Calculated properties

MnNa5SbO6 (space group P-31c)
functional: PBE+U
cell volume per atom: 14.5 Å^3/atom

MgI2 (space group P63/mmc)
functional: vdW-DF-cx
cell volume per atom: 41.6 Å^3/atom
measured: MgI2 (P-3m1): volume = 34.18 Å³/atom (150 K, diffraction)

InGaPAs (space group Pmm2), +2.4% uniaxial strain along [010]
functional: PBEsol
calculated electronic band gap: 0.00 eV

ordered Sn0.5Si0.5O2 (space group Cmmm), under biaxial strain of +3% in the (001) plane
functional: PBE+D3
remark: without LO-TO splitting
highest Γ-point phonon frequency: 746 cm⁻¹

HfZrN2 (space group P4/mmm), P4/mmm order with 22% unlike pairs
functional: PW91
remark: doubtful: it includes the strain energy of another functional's geometry
ΔE relative to the P4mm configuration: 1.121 meV per atom

Ag2CoAl (space group P3m1)
functional: PET-OMat-S (machine-learned potential)
cell volume per atom: 15.4 Å^3/atom

cobalt aluminide (space group R-3m), ferromagnetic (0001) sheets with alternating magnetization
functional: PBEsol
net magnetic moment μ: 0.00 Bohr magnetons per atom

hcp Ru (space group P63/mmc), +0.75% biaxial strain in the (0001) plane
functional: rev-vdW-DF2
calculated electronic band gap: 0.00 eV
measured: unstrained Ru (hexagonal, P63/mmc): band gap = 0 eV (a metal, no gap)